DFT results

Calculations on tetragonal BeSiB$_2$N$_4$ [I$\bar{4}$] with HSE06 yield a volume of 7 Å³ per atom.
With r2SCAN+rVV10, we obtain for triclinic Ga$_2$Al$_2$Ge$_9$SiO$_{26}$ [P$\bar{1}$] a volume of 9 Å³ per atom.
With r²SCAN, we obtain for monoclinic Ta$_2$VC$_3$ [C2/m] a volume of 11 Å³ per atom.
With r²SCAN, we obtain for TaPt10Cu4 [I4/m] a volume of 14 Å³ per atom.
Calculations on triclinic KBaRh$_3$PtBi$_4$ [P$\bar{1}$] with r2SCAN+rVV10 yield a volume of 25 Å³ per atom.
Calculations on rhombohedral TlPbY$_{15}$Ni$_{15}$O$_{56}$ [R$\bar{3}$m] with r2SCAN+U yield a volume of 11 Å³ per atom.
With GGA-PBEsol, we obtain for Mg [Fd-3m] a volume of 23 Å³ per atom. Measurements on Mg (P63/mmc) find a volume of 23.24 Å³/atom (diffraction).
With r²SCAN, we obtain for hexagonal Cd$_4$Te$_3$Se [P6$_3$mc] a volume of 34 Å³ per atom.
With r²SCAN, we obtain for tetragonal Ba$_2$NbO$_4$ [I4/mmm] a volume of 16 Å³ per atom.
Calculations on cubic Be$_{27}$PoS$_{26}$ [F$\bar{4}$3m] with r²SCAN yield a volume of 15 Å³ per atom.
Calculations on tetragonal Cs$_2$Ba$_4$Sc$_{22}$Ge$_6$N$_{17}$ [I4/mmm] with r²SCAN yield a volume of 18 Å³ per atom.
Calculations on rhombohedral Al$_2$SiSe [R32] with HSE06 yield a volume of 29 Å³ per atom.